Simulation summary

r2SCAN+rVV10 gives CsSbB6O12 [R-3, #148] a V/N of 11.8 Å3/atom. phonons alone in PBEsol, at 300 K predicts that NiCaGeH [P4/nmm, #129] has an electron MFP at 300 K of 7.5 nm. r2SCAN gives Hg3Sr [P6_3/mmc, #194] a plasmonic quality factor −ε_1/ε_2 at 633 nm of 0.65, an optical reflectivity at a wavelength of 633 nm of 57 %, a daylight transmittance at a film thickness of 10 nm of 38 % and an absolute reflectance anisotropy between polarizations at 633 nm of 21 points. optB86b-vdW predicts that InBr [Cmcm] has a V/N of 31.7 Å3/atom. When it is measured, the volume is 32.67 Å³/atom (diffraction).